Calculations on calcium replacing rubidium (site 1 of 2) in Rb2Sn2O3 (R-3m, no. 166) (1 out of 8) with PBE yield a lattice constant a of 6.175 Å, a lattice constant c of 15.19 Å, a mean distance from the doped site to its 6 nearest neighbours of 2.736 Å and a change in volume per atom of -3.931 %. With MACE-MPA-0 (machine-learned potential), we obtain for MnCoAlSi (F-43m, no. 216) a longitudinal speed of sound in a polycrystal of 7.053 km/s, a transverse speed of sound in a polycrystal of 3.907 km/s and an elastic Debye temperature of 579.5 K. With HSE06@PBE, we obtain for LiP5(100) (Pna2_1, no. 33) (5.2 Å thick film) an electron affinity of 3.62 eV. Calculations on Zn4Te2SSe (Amm2, no. 38) with Stillinger-Weber (force field) yield a bulk modulus of 82 GPa. Calculations on SnSb (I-4m2, no. 119) with r2SCAN yield a computed band gap of 0.00 eV. Experimentally, SnSb (alloy, R-3m) has a band gap of 0 eV (metallic, no gap). Calculations on a neutral fluorine-site vacancy (next to 2 Mn and 1 Zn) in MnZnF4 (Cmmm, no. 65) (calculated in a cell of 24 atoms) with PBE yield a mean outward shift of the defect site's first shell of neighbours of -0.386 Å and a largest shift of a host atom of 0.866 Å. Calculations on Fe2Ni3(001) (Immm, no. 71) (12.7 Å thick film) with PET-OMat-S (machine-learned potential) yield a surface energy of 2.45 J/m2. With PBEsol, we obtain for Sr4Sb4Bi3P (I4mm, no. 107) an energy of formation of -0.48 eV/atom. Calculations on 2H-SiGe(10-10) (slab thickness 16.9 Å, H-passivated) with SCAN yield an ionization energy of 4.49 eV. With r²SCAN+rVV10, we obtain for a nanosheet of HfSSe (P3m1, no. 156) (thickness 1 layer) (remark: doubtful: it includes the strain energy of another functional's geometry) an energy of formation of -1.65 eV/atom. Calculations on TiMoC(11-20) (P3m1, no. 156) (4.5 Å thick film) with PBEsol yield a mean distance to the nearest neighbour of 2.025 Å, a distance between the film's outermost nuclei of 2.960 Å and a shortest distance between two atoms of 1.993 Å. With HSEsol, we obtain for Al5P3Sb2 (I-4m2, no. 119) a computed widest gap near the Fermi level of 1.475 eV and a computed gap between filled and empty levels of 1.475 eV.